Calculated properties

When BaSnO3 (Pm-3m) is measured, the highest zone-centre phonon is 723 cm⁻¹ (cubic perovskite, single crystal, LO3 mode, flux-grown, far-IR spectroscopy). At the PBEsol level, cubic barium stannate (Pm3̄m, no. 221) (remark: without LO-TO splitting) shows a highest zone-center phonon frequency of 611 cm-1.
According to Stillinger-Weber (force field), S2 Se1 Te1 Zn4 (R3m, no. 160) has a lowest optical phonon at the zone centre (negative if imaginary) of 53.85 cm⁻¹.
According to LDA, spinel Y₂CdS₄ (Fd3̄m, no. 227) (+0.5% biaxial strain parallel to (001)) (remark: doubtful: the differences between the cells may be largely numerical noise or rounding) has a mean electron effective mass of 0.20 m_e.
According to PET-OMAD-S (machine-learned potential), Ge2 Si1 Sn1 (Pmm2, no. 25) (-3% biaxial (010) strain at constant perpendicular cell length) has an energy relative to the unstrained cell of 21.71 meV/atom and a mean in-plane stress, positive in tension of -4.941 GPa.
At the LDA level, Nb1 Si8 Ti2 V1 (Amm2, no. 38) (remark: doubtful: it includes the strain energy of another functional's geometry) shows a formation energy of -0.54 eV/atom.
At the PBEsol level, Li2 Sc1 (I4/mmm, no. 139) (lattice fixed to that of ScAg₂) shows a density of states within about 0.2 eV of the Fermi level of 0.899 states/eV per atom and a mean Fermi velocity of 2.696 10⁵ m/s.
At the PBEsol level, Ba2 Cr1 O6 Re1 (Fm3̄m, no. 225) (lattice fixed to that of Sr₂CrReO₆) (remark: doubtful) shows a density of states within about 0.2 eV of the Fermi level of 0.242 states/eV per atom, a spin polarisation near the Fermi level of -98.99 % and a largest spin moment on one atom of 2.117 μB.
According to PBE+D3(BJ), Ca2 Cd2 O3 S1 (P4/mmm, no. 123) (remark: doubtful) has a density of states within about 0.2 eV of the Fermi level of 0.011 states/eV per atom.
According to PBEsol, Ge2 S1 Te1 (Cm, no. 8) (-3% axial strain in the [010] direction) has a longest distance from Ge to its first shell of neighbours of 3.090 Å and a mean transverse strain of 1.036 %.
At the r2SCAN+D4 level, Au1 Cs1 O2 (P6₃/mmc, no. 194) shows a density of states within about 0.2 eV of the Fermi level of 0.407 states/eV per atom.
At the HSE06 level, C8 Pb1 Si7 (P3m1, no. 156) (under 10 GPa pressure) (remark: doubtful: the step to a band edge, which was taken from another method's bands, may not hold here) shows a calculated smallest direct gap of 1.688 eV.
Experiment gives BiFeO3 (rhombohedrally distorted perovskite, R3c) an ordered moment of 4.11 μB (single crystal, for Fe). At the r2SCAN+rVV10 level, BiFeO3 (P4mm) shows a largest spin moment on one atom of 3.935 μB.
As measured, FePt (P4/mmm) has a volume of 13.80 Å³/atom (diffraction). According to MEAM (force field), L10 iron platinum has a volume of 13.3 Å³/atom.
According to PBE+D3(BJ), S4 Se4 W3 Zr1 (P3m1, no. 156) has a volume of 19.5 Å³/atom.
According to PET-OMat-S (machine-learned potential), C1 Na2 Se1 Zn2 (P4mm, no. 99) (+1.5% axial strain in the [110] direction) has an energy relative to the unstrained cell of 0.928 meV/atom and a uniaxial stress, positive in tension of 1.114 GPa.
At the PW91 level, a sheet of BN shows a lowest optical phonon at the zone centre (negative if imaginary) of 809.3 cm⁻¹.
According to PBEsol, Al3 Ga2 N6 Y1 (P3m1, no. 156) has a calculated band gap of 2.14 eV.
At the optB88-vdW level, C4 Ge1 Si9 (Cm, no. 8) (+1.5% biaxial (100) strain at constant perpendicular cell length) shows a density of states within about 0.4 eV of the Fermi level of 0.070 states/eV per atom.
At the PBE level, Ag1 Cs1 O1 (Cmcm, no. 63) (remark: doubtful: it includes the strain energy of another functional's geometry) shows a formation energy of -0.74 eV/atom.
According to HSE06, a two-dimensional crystal of Sb2 Se1 Te2 (biaxially strained in plane by +1.2%) has an electron affinity of 4.55 eV.
According to CHGNet 0.3.0+D3(BJ) (machine-learned potential), W4S3Se5 (Cm) has a volume of 19.0 Å³/atom.
Experimentally, Cs2AgInCl6 (Fm-3m) has a = 10.469 Å (213 K, diffraction). At the PBE level, cesium silver indium chloride double perovskite (Fm3̄m, no. 225) shows a lattice constant a of 10.65 Å, a density of 3.852 g/cm³, a mean distance to the nearest neighbour of 2.828 Å, a shortest distance from Cl to its first shell of neighbours of 2.569 Å and a longest distance from Cl to its first shell of neighbours of 2.758 Å.
At the PBE level, Hf2 N3 Ti1 (C2/m, no. 12) (Immm ordering) shows a density of states within about 0.4 eV of the Fermi level of 0.382 states/eV per atom.
At the LDA level, Cs3BrI2 (P4/mmm) (remark: without LO-TO splitting) shows a highest zone-center phonon frequency of 98 cm-1.
At the PBEsol level, Ga1 S1 Te1 Tl1 (Fmmm, no. 69) shows a volume of 24.7 Å³/atom.
At the SevenNet-0 (machine-learned potential) level, Al2PSb (P4/mmm) shows a volume of 20.1 Å³/atom.
According to LDA, Be1 Se1 Te1 Zn1 (R3m, no. 160) has a calculated smallest direct gap of 1.706 eV.
At the PBEsol level, Co1 Fe2 Ni1 (P4mm, no. 99) shows a volume of 11.0 Å³/atom.
At the r²SCAN level, C1 Sn9 (I4̄, no. 82) shows a formation energy of 0.24 eV/atom.
At the PBE level, O2 Pb1 Sn1 (R3m, no. 160) (-1.5% biaxial strain parallel to (0001)) shows a volume of 18.7 Å³/atom.
At the PBEsol level, Fe2 Mn1 Ni6 Pd3 (Pm, no. 6) (ε = +1.5% along [001], all other strain components zero) shows a density of states within about 0.4 eV of the Fermi level of 0.786 states/eV per atom, a spin polarisation near the Fermi level of -41.95 %, a largest spin moment on one atom of 3.469 μB, an energy relative to the unstrained cell of 2.656 meV/atom and a uniaxial stress, positive in tension of 4.633 GPa.
At the PET-OMat-S (machine-learned potential) level, As1 Cd2 O7 V1 (C2/m, no. 12) (shear strain of +3.6% between the [100] and [010] directions) shows an energy relative to the unstrained cell of 2.038 meV/atom and a shear stress of 1.246 GPa.